According to r²SCAN, intermetallic Sr2PdPt3Al4 (P-4m2) has a formation energy from the elements of -1.0 eV atom⁻¹.

According to r²SCAN+rVV10, La2InTe (Pmmm) has a N(EF) of 0.69 per eV per atom.

At the r²SCAN+rVV10 level, Na2PaCl6 (sodium protactinium chloride) (P42/mnm) shows a nearest-neighbour bond length d(Pa–Cl) of 2.65 Å and a nearest-neighbour bond length d(Na–Cl) of 2.75 Å.

At the r²SCAN+rVV10 level, Li2PbThCl8 (lithium lead thorium chloride) (P-1) shows a nearest-neighbour bond length d(Li–Cl) of 2.32 Å, a nearest-neighbour bond length d(Th–Cl) of 2.66 Å and a nearest-neighbour bond length d(Pb–Cl) of 2.82 Å.

According to r²SCAN+rVV10, Tb7IrBr12 (terbium iridium bromide) (R-3) has a 5d-projected electron count per Tb site in the occupied bands of 1.8, a normalized first moment of the occupied Tb 5d projected density of states about the VBM of -3.37 eV, a 5d-projected electron count per Ir site in the occupied bands of 7.7, a normalized first moment of the occupied Ir 5d projected density of states about the VBM of -3.08 eV, a 4p-projected electron count per Br site in the occupied bands of 5.4 and a normalized first moment of the occupied Br 4p projected density of states about the VBM of -5.39 eV.

At the r²SCAN level, ordered Ba0.5Sr1.5Zn (C2/m) (remark: metallic, and in good metals electrons carry most of the heat) shows a Pugh's ratio B/G of 2.93, a longitudinal wave speed cL of 2.35 km s⁻¹, a transverse elastic wave velocity vt of 1.14 km s⁻¹, an average speed of sound of 1.28 km s⁻¹, a Debye characteristic temperature of 109 K and a κ_min of 0.21 W/m·K.

According to r²SCAN, intermetallic Sr2PdPt3Zn4 (P-4m2) has a bare intraband plasma frequency ħω_p of 3.87 eV, a lowest of the three principal unscreened plasma energies of 3.07 eV, a lowest plasmon energy of 10.82 eV, a localized surface plasmon resonance quality factor −ε1/ε2 at 633 nm of 0.46, an opaque-surface solar absorptance α_sol of 38 % and a luminous transmittance of a 10 nm thick film of 29 %.

According to r²SCAN, PbMgPuO6 (lead magnesium plutonium oxide) (P-31c) has a nearest-neighbour bond length d(Pu–O) of 2.00 Å, a nearest-neighbour bond length d(Mg–O) of 2.09 Å and a nearest-neighbour bond length d(Pb–O) of 2.33 Å.

According to r²SCAN, Sc4Pt3Al16 (P4/mmm) has an atomic volume of 17 Å3/atom.

According to r²SCAN, Rb2H2P2O6·2H2O (P21/c) has a calculated electronic band gap of 5.8 eV.

At the r²SCAN shifted to the HSE06 gap level, TlAc(BO3)2 (C2/c) shows a long-wavelength refractive index of 1.91, a high-frequency dielectric constant ε∞ of 3.65, an index of refraction n for 589 nm light of 1.96, an optical birefringence (λ → ∞) of 0.119, a birefringence at a wavelength of 589 nm of 0.141 and a constringence of 21.

According to r²SCAN, CrMnRuSi (chromium manganese ruthenium silicide) (Imm2) has a nearest-neighbour bond length d(Cr–Mn) of 2.50 Å, a nearest-neighbour bond length d(Mn–Si) of 2.57 Å and a nearest-neighbour bond length d(Ru–Si) of 2.58 Å.

According to r²SCAN, intermetallic La4RhGa12 (Im-3m) has an average Bader volume per La atom of 21.6 Å3, an average Bader volume per Rh atom of 22.0 Å3 and an average Bader volume per Ga atom of 20.1 Å3.

According to r²SCAN, Nb2N3 (niobium nitride) (Pnma) has an average interband contribution to Im(ε) in the 800–2500 nm range of 6.9.

According to r²SCAN, Ba3CaCuSi6O17 (Ama2) has a saturation magnetic polarisation Js of 0.028 T.

According to r²SCAN, intermetallic NbPdCu (I4mm) has an average Bader volume per Nb atom of 14.6 Å3, an average Bader volume per Pd atom of 16.6 Å3 and an average Bader volume per Cu atom of 12.9 Å3.

According to r²SCAN, GdPtGe (gadolinium platinum germanide) (Pnma) has an average QTAIM charge of Gd of 1.64 e, an average QTAIM charge of Pt of -1.43 e and an average QTAIM charge of Ge of -0.21 e.

At the r²SCAN level, GaNb3(PO4)6 (R3) shows a gallium electric field gradient (Vzz) of 0.21 ×10²¹ V/m², a Ga-site field-gradient asymmetry parameter of 0.00, an unsigned quadrupole coupling constant (QCC) of Ga of 0.884 MHz and a position of the highest-frequency peak in the gallium NQR spectrum of 0.442 MHz.

At the r²SCAN level, intermetallic HfCrMn (Imma) shows a net magnetization of 0.0 μB per atom.

At the r²SCAN level, bytízite (Cu3SbSe3) shows an average QTAIM charge of Cu of 0.39 e, an average QTAIM charge of Sb of 0.88 e and an average QTAIM charge of Se of -0.68 e.

According to HSE, Na2Hg(HF2)F4 (Pnnm) has a magnitude of the largest Hg magnetic moment within atomic spheres of 0.36 Bohr magnetons and a magnitude of the largest F magnetic moment within atomic spheres of 0.17 Bohr magnetons.

At the r²SCAN+rVV10 level, trimagnesium dibismuthide (Mg3Bi2) (R-3c) shows a K0 of 36 GPa. In experiments on Mg3Bi2 (trigonal CaAl2Si2-type, P-3m1), the bulk modulus is 37 GPa (300 K, equation of state fit to powder XRD).

According to r²SCAN, intermetallic NbW (P4/nmm) has a real part of the dielectric constant at a wavelength of 633 nm of -2.9 and an imaginary relative permittivity (2nk) at 633 nm of 24.

According to r²SCAN, Sm3RuO7 (samarium ruthenium oxide) (Amm2) has a me*[100] of 1.5 m₀, an effective mass of electrons along the crystallographic b axis of 6.0 m₀ and a c-axis electron effective mass of 12 m₀.